First-principles data

Within r2SCAN+rVV10, InBi intermetallic (space group Fm$\bar{3}$m) (no spin) is found to have a heat of formation of 0.0 eV per atom.
ZnMnFe$_4$O$_8$ (zinc manganese iron oxide) (space group F$\bar{4}$3m) was studied in r2SCAN+U, where its computed direct band gap equals 1.33 eV.
Within DFT (r2SCAN), LaCo$_2$Ga$_5$ intermetallic (space group Immm) is found to have a bulk elastic modulus of 94 GPa.
Sr$_2$Sn$_3$O$_8$ (strontium tin oxide) (space group P6$_3$mc) was studied in DFT (r2SCAN), where its ρ$_{calc}$ equals 5.43 g/cm^3, its decomposition energy ΔE$_d$ (compound minus competing phases) equals 126 meV per atom and its E$_{coh}$ equals 4.99 eV per atom.
AsSe$_2$Te (space group P1) was studied in hybrid DFT (HSE06), where its computed direct band gap equals 1.81 eV.
Within HSE06+D3, LiV(PO4)F (space group P-1) is found to have an atomic volume of 11 Å3/atom.
A (113) slab of MnFePd$_6$ intermetallic (space group P4/mmm) was studied in DFT (r2SCAN), where its γ$_{surf}$ equals 1.7 J/m2.
BaAl$_3$Si (barium aluminum silicide) (space group I4mm) was studied in DFT (r2SCAN), where its atomic volume equals 22 Å3/atom.
Within DFT (r2SCAN), Rb2As3 (space group Fmmm) is found to have an atomic volume of 36 Å3/atom.
Within diffusion Monte Carlo on cohesion (with LDA's fixed nodes, against r2SCAN), HORb (space group P2$_1$/m) is found to have a DMC correction to E$_{coh}$ of 0.02 eV per atom.
In the lab, B6Co21Zr2 (Fm-3m) shows a volume of 10.26 Å³/atom (diffraction). Within DFT (r2SCAN), tau-boride B$_6$Co$_{21}$Zr$_2$ is found to have an atomic volume of 10 Å3/atom.
Within DFT (r2SCAN), TaNb$_5$ intermetallic (space group Cmmm) is found to have an atomic volume of 18 Å3/atom.
In the lab, Fe2NiO4 (trevorite, Fd-3m) shows a formation enthalpy of -258.1 kcal/mol. Within r2SCAN+U, inverse spinel Fe$_2$NiO$_4$ (space group Imma) is found to have a heat of formation of -1.6 eV per atom.
Within DFT (r2SCAN), HfTaBeSi (space group P21/m) is found to have a heat of formation of -0.6 eV per atom.
Within DFT (r2SCAN), Bi3ScO6 (space group Ia-3) is found to have a ρ$_{calc}$ of 8.10 g/cm^3, a decomposition energy ΔE$_d$ (compound minus competing phases) of 123 meV per atom and an E$_{coh}$ of 4.60 eV per atom.
Within DFT (r2SCAN), Al$_2$B$_2$CdO$_7$ (space group R32) is found to have a bulk elastic modulus of 121 GPa.
V5SiC2 (space group Cmcm) was studied in DFT (r2SCAN), where its rigidity modulus equals 143 GPa and its modulus of elasticity equals 355 GPa.
Within PBEsol+DMFT at 600 K, SrCu$_3$Mn$_4$O$_{12}$ (strontium copper manganese oxide) (space group Im$\bar{3}$) is found to have a spectral weight on magnetic ions normalised to the total at the poorer edge of the DMFT energy gap, assigned 0 if there is no gap or a broad band sets it of 17 %.
Within DFT (r2SCAN), FMoNaO$_3$ (space group P2$_1$/m) is found to have a rigidity modulus of 26 GPa and a modulus of elasticity of 67 GPa.
Within r2SCAN, quasi-harmonic to first order, Tm$_2$In$_3$ intermetallic (space group P4/m) is found to have an α$_V$/3 at 300 K (r2SCAN) of 16.7 ×10⁻⁶ K⁻¹, an average linear thermal expansion coefficient from 300 to 1000 K calculated with r2SCAN of 16.9 ×10⁻⁶ K⁻¹, a thermodynamic Gruneisen parameter γ$_{th}$ at T = 300 K from the r2SCAN meta-GGA of 1.86 and a r2SCAN thermal pressure coefficient at 300 K of 3.08 MPa/K.
Within DFT (r2SCAN), Th$_2$Al$_3$Si (thorium aluminum silicide) (space group Pmm2) is found to have a computed E$_{gap}$ of 0.0 eV.
As measured, Fe12As5 (R3) has a volume of 12.74 Å³/atom (diffraction). Fe$_{12}$As$_5$ (iron arsenide) (space group R32) was studied in DFT (r2SCAN), where its atomic volume equals 13 Å3/atom.
Within DFT (r2SCAN), KAuF$_4$ (potassium gold fluoride) (space group I4/mcm) is found to have a rigidity modulus of 11 GPa and a modulus of elasticity of 29 GPa.
Within DFT (r2SCAN), Hf2TiO6 (space group Pbcn) is found to have an atomic volume of 11 Å3/atom.